- TiTaCr4 [F-43m, cubic], substitutional Sc on the Ti site, 1 out of 4: DFT-PBEsol substitution energy 0.62 eV
- GeRhTe3 [R-3, rhombohedral], sheet, 3L: r2SCAN+D3(BJ) theoretical band-gap energy 0.55 eV
- Sn2S3Se [C2, monoclinic], substitutional Sb on the S site (site 2 of 2), 1 out of 18: optB88-vdW (remark: doubtful: it relaxed to a cell whose proportions differ from the given one's by over 8%) net μ_spin per cell 1 Bohr magnetons, largest single-site spin moment (m_max) 0.592 Bohr magnetons
- NbRhP [Pnma, orthorhombic], neutral antisite Nb on the Rh sublattice, 24-atom cell, μi = μi(pure element): SevenNet-0 (machine-learned potential) defect formation energy 0.43 eV
- fergusonite LaNbO4: DD-PBE0 theoretical largest energy gap near the Fermi level 6.250 eV, theoretical energy separation between the highest filled and lowest empty states 6.250 eV; vs experiment: band gap 4.35 eV (monoclinic fergusonite, powder, UV-vis diffuse reflectance)
- Cs2AgInCl6 [I4/mmm, tetragonal], substitutional S on the Cl site, 1 out of 18: DFT (LDA) net μ_spin per cell 1 Bohr magnetons, largest single-site spin moment (m_max) 0.708 Bohr magnetons
- NbCuAl(100) surface [I4mm, tetragonal], 5.7-Å-thick slab: DFT-PBEsol electronic density of states near the Fermi level (within about 0.2 eV) 0.560 states/eV per atom
- VNi3 [Pmmn, orthorhombic]: DFT-r2SCAN electronic density of states near the Fermi level (within about 0.2 eV) 0.785 states/eV per atom
- BaMg2Ag2Ga2 [R-3m]: PET-OMat-S (machine-learned potential) E_f -0.29 eV/atom
- YTaN2O [Ima2, orthorhombic]: DFT-PBEsol B0 225 GPa
- Ni8In2P [P4/mmm, tetragonal], substitutional S on the P site, 1 out of 4: SG4 electronic density of states near the Fermi level (within about 0.4 eV) 0.815 states/eV per atom
- Ta2CrS6 [C2/m, monoclinic], sheet, 2L: DFT-r2SCAN electronic density of states near the Fermi level (within about 0.2 eV) 0.266 states/eV per atom, DOS spin polarization near EF -48.04 %, largest single-site spin moment (m_max) 2.654 Bohr magnetons
- Ca4Ag3Bi8 [P-4m2], neutral Bi vacancy (site 2 of 4), 30-atom cell: DFT-PBEsol electronic density of states near the Fermi level (within about 0.4 eV) 0.471 states/eV per atom
- ScPtGaAl(010) surface [Cmc21, orthorhombic], 9.7-Å-thick slab: optB88-vdW work function φ 3.70 eV
- Sc6GeSe2S3(010) surface [C2/m, monoclinic], 16.8-Å-thick slab: PET-OMat-S (machine-learned potential) γ_surf 0.80 J m⁻²
- PtPd3(100) surface [I4/mmm, tetragonal], 7.8-Å-thick slab: mBEEF work function φ 5.28 eV